Calculated properties

Compound; Symmetry; System; Method; Remark; Result; experiment
hexagonal ReO3; #182; -; RPBE; -; N(E) within ~0.2 eV of E_F 0.237 states/eV per atom; -
orthorhombic ordered PtGe0.5Si0.5; #26; +2% equibiaxial strain in (001), other strain components zero; DFT-PBEsol; -; "N(E) within ~0.2 eV of E_F 0.251 states/eV per atom; elastic strain energy 13.97 meV per atom; avg. in-plane stress (+ = tension) 6.987 GPa"; -
ScVMo2; P2/m; -; DFT (LDA); -; "N(E) within ~0.2 eV of E_F 1.014 states/eV per atom; mean Fermi speed 3.790 10⁵ m/s"; -
alpha-Zr; -; uniaxially strained by -1% along [11-20]; DFT-PBE; -; "N(E) within ~0.2 eV of E_F 1.038 states/eV per atom; mean Fermi speed 3.269 10⁵ m/s; elastic strain energy 0.807 meV per atom; axial stress under uniaxial loading (tensile positive) -1.055 GPa"; -
tetragonal Ca2CuO2Cl2; #139; +2.4% equibiaxial strain in (001), other strain components zero; DFT-PBEsol; -; "N(E) within ~0.2 eV of E_F 0.143 states/eV per atom; elastic strain energy 12.69 meV per atom; avg. in-plane stress (+ = tension) 5.342 GPa"; -
CrNbC2; R-3m; -; AM05; -; "N(E) within ~0.2 eV of E_F 0.620 states/eV per atom; mean Fermi speed 3.296 10⁵ m/s; spin polarisation of the electronic states near the Fermi level 34.70 %; maximum local spin moment 1.578 μ_B"; -
MnFe3B4; Pm; +2% biaxial strain in the (001) plane; DFT (LDA); -; "N(E) within ~0.2 eV of E_F 0.681 states/eV per atom; spin polarisation of the electronic states near the Fermi level -71.86 %; maximum local spin moment 1.512 μ_B"; -
rhombohedral PtRu3; #166; -; DFT-PBEsol; -; "N(E) within ~0.2 eV of E_F 1.000 states/eV per atom; mean Fermi speed 5.165 10⁵ m/s"; -
orthorhombic ordered SnZnSe1.5Te0.5; #47; -; DFT-PBE; -; N(E) within ~0.2 eV of E_F 0.247 states/eV per atom; -
cubic BaMg4La; #216; -; DFT (r2SCAN); -; N(E) within ~0.2 eV of E_F 0.819 states/eV per atom; -
rhombohedral VMoN2; #166; constrained to the ZrMoN2 lattice; optB88-vdW; -; "N(E) within ~0.2 eV of E_F 1.000 states/eV per atom; mean Fermi speed 2.501 10⁵ m/s; spin polarisation of the electronic states near the Fermi level 43.97 %; maximum local spin moment 1.649 μ_B"; -
BeSiN2; P-6m2; -; optB88-vdW; -; N(E) within ~0.2 eV of E_F 0.115 states/eV per atom; -
BaHg2SnO5; P3m1; on the lattice of PbHg2SnO5; LAK; -; N(E) within ~0.2 eV of E_F 0.420 states/eV per atom; -
TiS; P63/mmc; +0.8% uniaxial strain along [0001]; DFT-PBE; -; N(E) within ~0.2 eV of E_F 0.536 states/eV per atom; -
Au4InBi; P-6m2; -; SCAN; -; N(E) within ~0.2 eV of E_F 0.384 states/eV per atom; -
tetragonal AgCuIn; #107; uniaxially strained by +1% along [001]; SCAN; -; "N(E) within ~0.2 eV of E_F 0.235 states/eV per atom; mean Fermi speed 12.66 10⁵ m/s"; -
TiMoSe4; P-6m2; -1.5% uniaxial strain along [0001]; DFT (r2SCAN); -; N(E) within ~0.2 eV of E_F 0.190 states/eV per atom; -
Co; Im-3m; -; DFT (r2SCAN); -; "N(E) within ~0.2 eV of E_F 0.954 states/eV per atom; mean Fermi speed 4.929 10⁵ m/s; spin polarisation of the electronic states near the Fermi level -71.84 %; maximum local spin moment 2.002 μ_B"; Co (Im-3m): ordered moment = 1.7 μB (film, for Co)
monoclinic PtNiGeSi; #11; uniaxially strained by +3% along [010]; DFT-PBEsol; -; "N(E) within ~0.2 eV of E_F 0.363 states/eV per atom; elastic strain energy 4.459 meV per atom; axial stress under uniaxial loading (tensile positive) 3.411 GPa"; -
monoclinic ordered PtNiGe0.5Si1.5; #6; -; DFT-PBEsol; -; N(E) within ~0.2 eV of E_F 0.281 states/eV per atom; -
AuCu3-type ThSn3; #221; -; DFT-PBEsol; doubtful; "N(E) within ~0.2 eV of E_F 0.798 states/eV per atom; mean Fermi speed 5.787 10⁵ m/s"; -
trigonal WNb2C3; #164; at a pressure of 7.5 GPa; LDA (VWN); -; N(E) within ~0.2 eV of E_F 0.401 states/eV per atom; -
cubic MnFeCoSi; #216; constrained to the RuFeCoSi lattice; DFT (LDA); -; "N(E) within ~0.2 eV of E_F 0.988 states/eV per atom; mean Fermi speed 1.518 10⁵ m/s; spin polarisation of the electronic states near the Fermi level 45.31 %; maximum local spin moment 2.401 μ_B"; unstrained MnFeCoSi (F-43m): ordered moment = 2.22 μB (polycrystal, for Mn, 295 K, XMCD sum rules)
cubic AuAl3; #225; constrained to the AuGa3 lattice; PBE+D3(BJ); doubtful; N(E) within ~0.2 eV of E_F 0.335 states/eV per atom; -
Ta2SiTe2; -; two-dimensional (2D) nanosheet; DFT-PBE; -; "N(E) within ~0.2 eV of E_F 0.289 states/eV per atom; average in-plane Young's modulus of the sheet 121.1 N/m"; -
Zr3CN; R3c; +2.4% biaxial strain in the (0001) plane; DFT (LDA); -; "N(E) within ~0.2 eV of E_F 0.774 states/eV per atom; elastic strain energy 20.34 meV per atom; avg. in-plane stress (+ = tension) 9.213 GPa"; -
HfTaTi2Si4; Pm; -; DFT (r2SCAN); -; N(E) within ~0.2 eV of E_F 0.425 states/eV per atom; -
rhombohedral Ti2Zr2MoC5; #160; (0001) plane strained biaxially by +3%; DFT-PBEsol; -; "N(E) within ~0.2 eV of E_F 0.291 states/eV per atom; elastic strain energy 31.24 meV per atom; avg. in-plane stress (+ = tension) 14.34 GPa"; -
tetragonal Al2AsN; #123; [100] axis strained by -4.5%, remaining dimensions unchanged; DFT (LDA); -; "N(E) within ~0.2 eV of E_F 0.132 states/eV per atom; elastic strain energy 21.81 meV per atom; axial stress under uniaxial loading (tensile positive) -12.90 GPa"; -
tetragonal RuCu3; #123; +4.5% shear deformation between [110] and [001]; DFT-PBEsol; -; "N(E) within ~0.2 eV of E_F 0.799 states/eV per atom; mean Fermi speed 4.232 10⁵ m/s; elastic strain energy 7.950 meV per atom; shear stress τ 4.756 GPa"; -
monoclinic PdNi3Ge2Si2; #6; uniaxially strained by -3% along [100]; DFT-PBEsol; -; N(E) within ~0.2 eV of E_F 0.315 states/eV per atom; -
BaNiSTe; Pmm2; at 4 GPa; DFT (LDA); doubtful: the average over energy may be far from the value at the Fermi level itself, and can even change the other way; N(E) within ~0.2 eV of E_F 0.572 states/eV per atom; -